DFT results

compound; symmetry; case; method; remark; result; experiment
BiIn3Au8; P-6m2; -; MACE-MPA-0 (machine-learned potential); -; formation energy -0.06 eV/atom; -
NiPdRu2Si8; P2/m; -; PET-OMat-S (machine-learned potential); -; lowest optical phonon at the zone centre (negative if imaginary) 44.01 cm⁻¹; -
titanium disulphide; -; nanosheet, using the TiSe2 cell parameters; r²SCAN; -; ionization potential 6.48 eV; -
NiMnFe2; P2/m; -; PBEsol; doubtful; "density 9.010 g/cm³; mean distance to the nearest neighbour 2.432 Å; lattice constant a 4.261 Å; lattice constant b 2.432 Å; lattice constant c 4.273 Å; β of the conventional cell 110.3 °"; -
Co3Rh; Cmmm; -; PBE; -; "density of states within about 0.2 eV of the Fermi level 1.315 states/eV per atom; mean Fermi velocity 2.834 10⁵ m/s; spin polarisation near the Fermi level -57.63 %; largest spin moment on one atom 1.901 μB"; -
Al2NiTi; Fm-3m; -; PBE; -; volume 14.2 Å³/atom; -
NiFe; Pm-3m; -; EAM (force field); -; volume 10.8 Å³/atom; NiFe (P4/mmm): volume = 11.49 Å³/atom (diffraction)
A-type samarium sesquioxide; -; -; HSE06; -; magnetic moment 2.00 μB/atom; -